Computed values

PBE gives RuFe [Pm-3m] an atomic volume of 13.0 Å³ per atom.

PBE predicts that enargite Cu₃AsS₄ ((001) in-plane biaxial strain of -0.8%) has a strain energy of 1.247 meV atom⁻¹ and an average in-plane stress (σxx + σyy)/2 (tensile > 0) of -1.213 GPa.

PET-OMat-S (machine-learned potential) gives Pt₃Pd₃GeSi₂ [No. 189] a lowest zone-center optical phonon frequency (negative if imaginary) of 46.90 cm-1.

EAM (force field) predicts that NiCu₃ [No. 65] ((100) in-plane biaxial strain of +1.2%) has a strain energy of 2.734 meV atom⁻¹ and an average in-plane stress (σxx + σyy)/2 (tensile > 0) of 3.085 GPa.

PBEsol gives ordered Hf₀.₇₅Ti₀.₂₅O₂ [No. 10] (pressure: 3 GPa) a calculated bandgap energy of 2.37 eV.

PET-OMat-S (machine-learned potential) predicts that AgCu₅Sb₂ [No. 38] ((001) in-plane biaxial strain of +1%) has an atomic volume of 16.1 Å³ per atom.

PBEsol gives ZrWN2 [P-6m2] an atomic volume of 10.8 Å³ per atom.

PET-OMat-S (machine-learned potential) predicts that TaNb₂Ru₉ [No. 65] has a lowest zone-center optical phonon frequency (negative if imaginary) of 72.60 cm-1.

When unstrained SiC (F-43m) is measured, the volume is 10.35 Å³/atom (diffraction). rSCAN gives zinc-blende SiC ((111) in-plane biaxial strain of +2%) an atomic volume of 10.7 Å³ per atom.

PBEsol+D3 gives ordered SnS₀.₅Se₁.₅ [No. 12] ((100) in-plane biaxial strain of +1%) (remark: doubtful) a me* of 0.26 m₀.

Experimentally, SiO2 (P42/mnm) has a highest zone-centre phonon of 966.2 cm⁻¹ (Raman). AM05 gives orthorhombic tridymite (SiO₂) [No. 20] (remark: without LO-TO splitting) a highest phonon wavenumber at q = 0 (without LO–TO splitting) of 1209 cm-1.

In experiments on K2NiAs2 (Cmcm), a = 6.606, b = 13.867, c = 5.745 Å (diffraction, on the paper's own axes). LDA predicts that K₂NiAs₂ [No. 63] ((100) in-plane biaxial strain of -1.2%) has a lattice parameter a of 6.480 Å, a b-axis lattice constant of 13.36 Å, a c of 5.547 Å, a ρ of 3.965 g/cm^3, an average nearest-neighbor distance of 2.669 Å and a shortest center-to-vertex distance in the K coordination polyhedron of 3.097 Å.

MACE-MPA-0 (machine-learned potential) gives CdIn2GeO6 [P-6m2] (at 10 GPa) an atomic volume of 12.6 Å³ per atom.

PET-MAD-S 1.6 (machine-learned potential) predicts that Cd₂Hg₅Se₇ [No. 160] has a lowest zone-center optical phonon frequency (negative if imaginary) of 14.12 cm-1.

PW91 gives Ba₂ZrPbO₆ [No. 123] (uniaxial strain ε = -1.5% along [001]) a strain energy of 2.488 meV atom⁻¹ and a uniaxial stress (+ tensile, − compressive) of -3.326 GPa.

BLYP predicts that SnC3 [P-4m2] has a single-crystal elastic constant C33 of 406.4 GPa, a single-crystal elastic constant C44 of 65.34 GPa, a Hill-averaged Poisson ratio of 0.256, a Vickers hardness HV from an empirical formula of 14.30 GPa, an aggregate compressional wave velocity VP of 7.085 km/s and a polycrystalline shear wave velocity of 4.060 km/s.

PBE predicts that ordered Cd₀.₂₅Zn₀.₇₅O [No. 160] has a lattice parameter a of 3.341 Å, a c of 33.38 Å, a ρ of 5.750 g/cm^3 and an average nearest-neighbor distance of 2.015 Å.

In the lab, WO3 (P21/c) shows a smallest direct gap of 3.5 eV (direct optical gap, photoelectrochemical). PBE gives WO₃ [No. 61] a calculated min. direct gap of 1.363 eV.

PET-MAD-S 1.6 (machine-learned potential) gives ordered TlGaS₁.₅Se₀.₅ [No. 6] an E_f of -0.45 eV atom⁻¹.

r2SCAN+D3(BJ) gives ordered In₀.₅Ga₀.₅S [No. 6] a harmonic mean of the directional hole effective masses of 0.369 m₀.

r2SCAN predicts that L21 TiRu₂Al has an E_f of -0.84 eV atom⁻¹.

PBE predicts that LuGaAl₂S₆ [No. 146] has an E_f of -1.10 eV atom⁻¹.

r2SCAN predicts that WRu₂IrO₈ [No. 44] (pressure: 10 GPa) has an atomic volume of 10.4 Å³ per atom.

PBE+D3(BJ) predicts that MoReS₂Se₂ [No. 187] ((0001) in-plane biaxial strain of -0.8%) has an atomic volume of 17.8 Å³ per atom.

PBEsol predicts that ordered K₁.₅Na₀.₅SO₄ [No. 164] (pressure: 2.5 GPa) has a me* of 0.51 m₀.

PBEsol predicts that FeNbO2S2 [Pm] (at 8 GPa) has a lattice parameter a of 4.738 Å, a b-axis lattice constant of 3.317 Å, a c of 4.771 Å, a ρ of 5.425 g/cm^3, an average nearest-neighbor distance of 1.973 Å and an avg. NN distance at the Fe site (6 neighbors) of 2.074 Å.

r2SCAN+rVV10 predicts that ordered Sc₀.₈Ga₀.₂N [No. 71] (at the lattice parameters of Sc₄InN₅) has a calculated min. direct gap of 1.201 eV.

r2SCAN predicts that MnPtP [No. 216] has a calculated bandgap energy of 0.00 eV.

PBE gives NbRu₂Al [No. 123] a mean density of states in a window of roughly ±0.2 eV centred on EF of 0.312 states/eV per atom and an average band velocity magnitude at EF of 4.390 10⁵ m/s.

r2SCAN+D4 gives BiSbTe₃ [No. 11] ((001) in-plane biaxial strain of +1%) a calculated bandgap energy of 0.30 eV.

PBEsol predicts that GaSc₂N₃ [No. 156] has a ρ of 4.229 g/cm^3, an average nearest-neighbor distance of 2.022 Å, a lattice parameter a of 3.408 Å, a c of 15.74 Å and an avg. NN distance at the Sc site (4 neighbors) of 2.068 Å.

PBEsol gives Hg₂Cd₄Se₃Te₃ [No. 156] (remark: doubtful) a single-crystal elastic constant C44 of 11.76 GPa, a Hill-averaged Poisson ratio of 0.374, an aggregate compressional wave velocity VP of 3.106 km/s, a polycrystalline shear wave velocity of 1.395 km/s and a Debye temperature from elastic wave velocities of 148.6 K.